First-principles data

At the HISS+SOC level, the InGa₄P₄As (010) surface [No. 8] (7.9-Å-thick slab) shows a theoretical smallest direct gap of 2.384 eV.
According to r²SCAN+SOC, the pyroxene-type BiGaO₃ (001) surface (9.9-Å-thick slab) has a theoretical smallest direct gap of 2.021 eV.
At the HSE06+D3(BJ) level, a sheet of HfZrSe2Te2 [Pm] (2 layers) shows a theoretical smallest direct gap of 0.379 eV.
According to HSE06+D3, In₂Ga₂S₃Se [No. 8] has a theoretical smallest direct gap of 1.937 eV.
According to DFT (PBEsol), a (100) film of Rb2MgHF3 (about 10 Å thick ({100} on the underlying tetragonal axes), with Cs for the outermost Rb) has a theoretical smallest direct gap of 3.429 eV.
According to HSE12s, the ordered AgTe₀.₅S₀.₅ (100) surface [No. 36] (4.4-Å-thick slab) has a theoretical smallest direct gap of 2.167 eV.
According to HISS+SOC, Pb3Zn2S2Te3 [Cm] has a theoretical smallest direct gap of 1.268 eV.
According to r²SCAN+D3(BJ), a two-dimensional crystal of Bi₂SSe₂ [No. 160] (2-layer stack) has a theoretical smallest direct gap of 0.848 eV.
According to HSE06 hybrid DFT, In₂Al₃P₂As₃ [No. 44] has a theoretical smallest direct gap of 1.821 eV.
According to HSE06 hybrid DFT, the RhAl₃S₆ (112̄0) surface [No. 148] (6.0-Å-thick slab) has a theoretical smallest direct gap of 1.385 eV.
At the TPSS level, a sheet of HgTeSe2 [C2/m] (2 layers) shows a theoretical smallest direct gap of 0.789 eV.
At the HISS level, the BaBePH (112̄0) surface [No. 156] (13.9-Å-thick slab) shows a theoretical smallest direct gap of 2.742 eV.
At the HSE06 hybrid DFT level, the (110) surface of half-Heusler ZrNiGe [F-43m] (4.1 Å film) shows a theoretical smallest direct gap of 0.741 eV.
According to r²SCAN+D3(BJ), bismuth selenobromide [No. 156] has a theoretical smallest direct gap of 1.616 eV. Measurements on BiSeBr (Pnma) find a smallest direct gap of 1.54 eV (film, room-temperature photoluminescence peak).
At the HSE06@PBE level, the (100) surface of stishovite (SiO2) [P42/mnm] (4.2 Å film) shows a theoretical smallest direct gap of 6.701 eV. When bulk SiO2 (P42/mnm) is measured, the optical gap is 8.75 eV (single crystal, 290 K, optical absorption threshold).
According to N12-SX, the MgHg₄STe₄ (100) surface [No. 119] (6.8-Å-thick slab) has a theoretical smallest direct gap of 1.317 eV.
At the HSE03 level, a two-dimensional crystal of ordered Sn₀.₈Ge₀.₂Se₂ [No. 12] (1-layer-thick film) shows a theoretical smallest direct gap of 1.034 eV.
According to DFT (PBEsol), the SrCaNI (112̄0) surface [No. 166] (5.8-Å-thick slab) has a theoretical smallest direct gap of 0.520 eV.
According to HSE06 hybrid DFT, the ordered InAs₀.₅Sb₀.₅ (110) surface [No. 122] (13.4-Å-thick slab) has a theoretical smallest direct gap of 1.088 eV. When InAs0.5Sb0.5 (alloy, zinc blende, F-43m) is measured, the band gap is 0.11 eV (film, 5 K, magneto-infrared transmission).
At the HSE03 level, BeCd₂ZnS₄ [No. 160] shows a theoretical smallest direct gap of 2.415 eV.
According to HSE06 hybrid DFT, the (110) surface of Rb3RhH6 [Fm-3m] (9.1 Å film) has a theoretical smallest direct gap of 3.074 eV.
According to HSE06 hybrid DFT, the (11-20) surface of In4P3Sb [R3m] (10.7 Å film) has a theoretical smallest direct gap of 1.358 eV.
According to r2SCAN meta-GGA, K₂HgSnSe₄ [No. 121] has a theoretical smallest direct gap of 1.990 eV.
According to HISS, a two-dimensional crystal of In₂Ga₂Se₃Te [No. 6] (1-layer-thick film) has a theoretical smallest direct gap of 2.603 eV.
At the HSE06+D3 level, a two-dimensional crystal of GeSSe [No. 14] (2-layer stack) shows a theoretical smallest direct gap of 3.235 eV.
At the HISS+SOC level, Cs₂AgNbS₄ [No. 70] shows a theoretical smallest direct gap of 3.683 eV.
At the HSE06 hybrid DFT level, the ordered InAs₀.₄Sb₀.₆ (100) surface [No. 44] (9.0-Å-thick slab) shows a theoretical smallest direct gap of 1.359 eV. In the lab, bulk InAs0.4Sb0.6 (alloy, F-43m) shows an optical gap of 0.1 eV (298 K, approximate composition of gap minimum; may be raised by Moss-Burstein shift, optical absorption).
At the HSE06 hybrid DFT level, t-lanthanum niobate shows a theoretical smallest direct gap of 5.940 eV. Experiment gives LaNbO4 (monoclinic fergusonite, C2/c) a band gap of 4.35 eV (powder, UV-vis diffuse reflectance).
At the HISS+SOC level, Ag₂SnSeTe₂ [No. 36] shows a theoretical smallest direct gap of 0.729 eV and a hole mass (harmonic mean over directions) of 0.201 m_e.
At the HISS level, Pb₃Sn₂S₃Se₂ [No. 107] shows a theoretical smallest direct gap of 0.524 eV.
At the sX-LDA level, the FrLuS₂ (112̄0) surface [No. 166] (6.0-Å-thick slab) shows a theoretical smallest direct gap of 2.081 eV.
According to BLYP, Sn₄OF₆ [No. 19] has a theoretical smallest direct gap of 3.689 eV.